Simulation summary

crystal & space group & case & theory & result & observed \\
\hline
2H-aluminium nitride & - & - & PET-OMAD-S+D3(BJ) (machine-learned potential) & mean atomic volume 10.3 Å3/atom & volume 10.43 Å³/atom (diffraction) \\
Ti5V3Si8 & Cmmm & - & PBEsol & lowest zone-center optical phonon frequency (negative if imaginary) 89.74 cm^-1 & - \\
ClCu3S3Te & R3m, rhombohedral & -0.8% isotropic strain within the (10-10) plane & PBE & lowest zone-center optical phonon frequency (negative if imaginary) 54.01 cm^-1 & - \\
InN5Sc3Y & Cm, monoclinic & +3.6% [010] uniaxial strain & LDA & cell parameter a 10.54 Å; b lattice parameter 3.345 Å; lattice parameter c 7.848 Å; crystallographic density D_x 5.622 g/cm^3; average nearest-neighbor distance 2.206 Å; d_min(In–first shell) 2.294 Å & - \\
gallium sesquioxide & P3_121, trigonal & - & HSE06@PBE & calculated energy band gap 3.46 eV & Ga2O3 (monoclinic beta, C2/m): band gap 4.56 eV (ceramic, UV-vis absorption) \\
S2SeTeZn4 & P3m1, trigonal & ordered, space group P3m1, 30% unlike pairs & PET-MAD-S 1.6+D3(BJ) (machine-learned potential) & ΔE relative to the P3m1 ordered structure (20% unlike pairs) 0.581 meV per atom & - \\
Sn2STe & P4/mmm & - & PBE & mean atomic volume 29.1 Å3/atom & - \\
Li2NbO6Sb & R-3, rhombohedral & - & HSE06@PBE & calculated E_g (direct) 5.243 eV & - \\
Mn2FeCo & Immm & +1.6% biaxial strain in the (001) plane & PBEsol & maximum first-shell Fe–neighbour separation r_max 2.437 Å; ε_⊥ (normal to the (001) plane) -1.094 % & - \\
Ca2Y2CBi2 & P-6m2 & - & PBEsol & formation enthalpy -0.36 eV per atom & - \\
lanthanum aluminium oxide & Imma, orthorhombic & +1.2% isotropic strain within the (001) plane & PBE & calculated E_g (direct) 3.953 eV & unstrained LaAlO3 (perovskite, R-3c): band gap 5.6 eV \\
ordered In0.25Ga0.75P & R3m, rhombohedral & - & GW (G₀W₀@PBE) & calculated E_g (direct) 1.679 eV & - \\